DFT results

In the lab, TiNi (Pm-3m) shows a bulk modulus of 140 GPa (B2). According to vdW-DF-cx, B2 TiNi in Pm-3m has a bulk modulus B of 175 GPa.
According to HSEsol, skutterudite LaRu₄Sb₁₂ has an atomic volume of 23 Å^3/atom.
According to r2SCAN meta-GGA, Ba2B10O17 in P-1 has a cell length a of 6.741 Å, a cell parameter along the b axis of 9.940 Å, a lattice parameter c of 10.134 Å, a lattice angle β of 82.77 degrees and an angle between the a and b axes of 72.96 degrees.
As measured, Be (P63/mmc) has a volume of 8.11 Å³/atom (diffraction). At the vdW-DF3-opt2 level, Be in P6₃/mmc shows an atomic volume of 8 Å^3/atom.
When Mg2Pb (Fm-3m) is measured, the shear modulus is 28.3 GPa, the Young's modulus is 68.2 GPa, the Poisson's ratio is 0.21, the C11 is 71.7 GPa and the C12 is 22.1 GPa. According to r2SCAN+D4, Mg₂Pb in Fm3̄m has an orientation-averaged shear modulus G of 33.6 GPa, an isotropic Young's modulus of 80.1 GPa, a ν (polycrystalline) of 0.191, an elastic constant C11 of 81.6 GPa, an elastic constant C12 of 24.1 GPa and an elastic constant C13 of 24.1 GPa.
According to RPBE, kyawthuite (BiSbO4) in C2/c has an ε_inf of 5.51.
When Cs3Sb2Cl9 (P321) is measured, the optical gap is 2.86 eV (single crystal, 295 K, UV-vis absorption edge). According to optB86b-vdW, alpha-Cs₃Sb₂Cl₉ in P321 has a calculated electronic band gap of 2.3 eV.
According to r2SCAN meta-GGA, tongbaite (Cr₃C₂) has a μ_spin(Cr) of 1.62 Bohr magnetons.
At the r2SCAN meta-GGA level, FeB-type YNi in Pnma shows a heat of formation of -0.4 eV atom⁻¹.
In the lab, MnWO4 (P2/c) shows an electronic permittivity of 5.48 (monoclinic wolframite-type, single crystal, along b, 10 K, polarized infrared reflectivity). At the BLYP level, MnWO4 in P2/c shows an ε_inf of 7.36.
At the r2SCANh level, xenotime TbPO₄ (remark: 4f levels left out) shows a calculated minimum direct band gap of 7.82 eV.
Experimentally, CaZn2N2 (P-3m1) has a band gap of 1.9 eV (crystalline CaZn2N2, powder, 300 K, optical absorption). According to r2SCAN0, CaZn₂N₂ in P3̄m1 has a calculated electronic band gap of 2.9 eV.
At the DFT (PBEsol) level, chalcopyrite CuGaSe2 in I-42d shows an elastic constant C33 of 96.3 GPa, an elastic constant C44 of 42.2 GPa and an elastic constant C66 of 42.9 GPa.
In experiments on ZnSiAs2 (I-42d), a = 5.61, c = 10.88 Å (chalcopyrite, 298 K). At the PBE+D3 level, chalcopyrite ZnSiAs₂ in I4̄2d shows a cell length a of 5.595 Å and a lattice parameter c of 10.903 Å.
Experiment gives ZnSnP2 (I-42d) a band gap of 1.45 eV (chalcopyrite, 300 K, direct, undoped). At the revPBE level, chalcopyrite ZnSnP2 in I-42d shows a calculated minimum direct band gap of 0.67 eV.
As measured, Ga2O3 (C2/m) has a bulk modulus of 182.6 GPa (single crystal, resonant ultrasound spectroscopy). At the optB88-vdW level, monoclinic Ga₂O₃ shows a bulk modulus B of 161 GPa.
In experiments on KAg2PS4 (I-42m), the volume is 22.56 Å³/atom (diffraction). At the BEEF-vdW level, KAg₂PS₄ in I4̄2m shows an atomic volume of 24 Å^3/atom.
Experiment gives LiGaS2 (Pna21) a band gap of 4.15 eV (orthorhombic Pna21, single crystal, optical absorption). At the BLYP level, LiGaS2 in Pna21 shows a calculated minimum direct band gap of 2.66 eV.
In experiments on Na3PS4 (P-421c), the band gap is 4.05 eV (powder, UV-vis diffuse reflectance). According to r2SCAN0, α-Na₃PS₄ has a calculated minimum direct band gap of 4.41 eV.
Experimentally, PrAs (Fm-3m) has a formation enthalpy of -73.4 kcal/mol, or -1.59 eV/atom (NaCl structure). According to DFT (PBEsol), PrAs in Fm3̄m has a heat of formation of -1.5 eV atom⁻¹.
When Ce2O3 (P-3m1) is measured, the formation enthalpy is -1796.2 kJ/mol (298 K). According to MS2, Ce₂O₃ in P3̄m1 has a heat of formation of -3.4 eV atom⁻¹.
According to PBE+D3, YBCO-124 (Ba2YCu4O8) has a heat of formation of -1.7 eV atom⁻¹.
According to DFT (PBE), SrGa₂O₄ in P2₁/c has a cell length a of 8.479 Å, a cell parameter along the b axis of 9.112 Å, a lattice parameter c of 10.827 Å and a lattice angle β of 94.07 degrees.
Experimentally, BaCoF4 (Cmc21) has an ordered moment of 3.4 μB (for Co, 4.7 K). According to RPBE, BaCoF₄ in Cmc2₁ has a μ_spin(Co) of 2.54 Bohr magnetons.
According to PBE0, Cd₄As₂I₃ in Pa3̄ has a heat of formation of -0.5 eV atom⁻¹.
According to DFT (PBEsol), brown phase BaNd₂CuO₅ (remark: in its own antiferromagnetic order; 4f moments left out) has a total magnetic moment per atom of 0.0 μ_B/atom.
When KCl (Fm-3m) is measured, the electronic permittivity is 2.13 (rock-salt, square of optical refractive index). According to BLYP, KCl has an ε_inf of 2.23.
In experiments on La3S4 (I-43d), a = 8.73 Å. According to vdW-DF3-opt2, Th3P4-type La₃S₄ has a cell length a of 8.673 Å.
Experiment gives MgV2O6 (C2/m) a volume of 11.28 Å³/atom (diffraction). At the r2SCAN meta-GGA level, brannerite-type MgV₂O₆ in C2/m shows an atomic volume of 11 Å^3/atom.
In the lab, Mn2VAl (Fm-3m) shows a saturation moment per atom of 0.455 μB (L2_1). At the optB86b-vdW level, Heusler Mn2VAl in Fm-3m shows a total magnetic moment per atom of 0.5 μ_B/atom.
Measurements on Mg(OH)2 (P-3m1) find a formation enthalpy of -924.3 kJ/mol, or -1.916 eV per atom (at 298 K). At the vdW-DF3-opt2 level, brucite Mg(OH)2 in P-3m1 shows a heat of formation of -1.8 eV atom⁻¹.
Measurements on CuInSe2 (I-42d) find a band gap of 1.04 eV (298 K). At the rev-vdW-DF2 level, chalcopyrite CuInSe₂ in I4̄2d shows a calculated electronic band gap of 0.0 eV.